Calculated properties

Within r²SCAN, AlCa$_{3}$N$_{3}$ (P4/mmm) (uniaxial strain ε = +2% along [001]) (remark: without LO-TO splitting) is found to have an ω$_{max}$(Γ) of 970 cm-1.
Within r²SCAN, CaCs$_{2}$I$_{4}$ (I4/mmm) (+1.6% equibiaxial strain in (001)) (remark: without LO-TO splitting) is found to have an ω$_{max}$(Γ) of 171 cm-1.
Within r²SCAN, Cd$_{2}$ClI$_{2}$MgP (Pm) (remark: without LO-TO splitting) is found to have an ω$_{max}$(Γ) of 356 cm-1.
Within MACE-MPA-0 (machine-learned potential), AlAs$_{2}$Ga$_{5}$P$_{4}$ (P3m1) (remark: without LO-TO splitting) is found to have an ω$_{max}$(Γ) of 396 cm-1.
In$_{2}$PdRh (Fm-3m) was studied in BEEF-vdW (remark: without LO-TO splitting), where its ω$_{max}$(Γ) equals 146 cm-1.
TaP (I41md) was studied in PET-MAD-S 1.6 (machine-learned potential) (remark: without LO-TO splitting), where its ω$_{max}$(Γ) equals 392 cm-1. Measurements on it find a highest zone-centre phonon of 410.9 cm⁻¹ (non-centrosymmetric body-centred tetragonal (NbAs type), single crystal, 300 K, polarized micro-Raman).
Ag$_{2}$BaMg (R-3m) was studied in HSE (remark: without LO-TO splitting), where its ω$_{max}$(Γ) equals 222 cm-1.
Within GGA-PBEsol, BiCaSe$_{3}$ (C2/m) (using the BaBiSe$_{3}$ cell parameters) (remark: without LO-TO splitting) is found to have an ω$_{max}$(Γ) of 203 cm-1.